Simulation summary

* SnSc<sub>3</sub>KS<sub>6</sub> (P2<sub>1</sub>/m, #11): r2SCAN+rVV10 formation energy -1.82 eV/atom
* AuCs<sub>2</sub> (R-3m, #166): r2SCAN+rVV10 formation energy -0.17 eV/atom
* Ta<sub>2</sub>AcRbO<sub>7</sub> (P4/mmm, #123): r2SCAN formation energy -3.22 eV/atom
* B<sub>2</sub>O<sub>3</sub> (Cmcm, #63): r2SCAN formation energy -2.51 eV/atom; vs observed: B2O3 (P3121): formation enthalpy = -1270 kJ/mol, or -2.64 eV/atom (298 K, Kubaschewski thermochemical tables)
* trigonal calcium fluosilicate (P-31c, #163): r2SCAN formation energy -3.77 eV/atom; vs observed: CaSiF6 (tetragonal): formation enthalpy = -2824 kJ/mol (298.15 K)
* LaPb7 (P4/mmm): r2SCAN formation energy -0.26 eV/atom
* Ti<sub>2</sub>BC (Cmcm, #63): r2SCAN formation energy -0.95 eV/atom
* CoB (Pnma): r2SCAN formation energy -0.28 eV/atom
* Ti2Mn3Co (P63/mmc), no spin: r2SCAN formation energy -0.04 eV/atom
* (As4S5)(S8)3 (P1): r2SCAN+D4 formation energy -0.03 eV/atom
* Sr2NiF6 (P21/c): r2SCAN+U+rVV10 formation energy -3.60 eV/atom
* Cu<sub>2</sub>PbO<sub>4</sub> (I4<sub>1</sub>/a, #88): r2SCAN formation energy -0.83 eV/atom
* ordered Ga<sub>1.5</sub>Al<sub>0.5</sub>O<sub>3</sub> (R3, #146): r2SCAN formation energy -2.37 eV/atom
* Ba3Lu4O9 (R32): HSE06 formation energy -3.27 eV/atom
* PdRuLa<sub>2</sub>Ge<sub>2</sub> (P-4m2, #115): r2SCAN formation energy -0.77 eV/atom
* NH<sub>4</sub>InSeS (I2<sub>1</sub>2<sub>1</sub>2<sub>1</sub>, #24): r2SCAN+rVV10 formation energy -0.49 eV/atom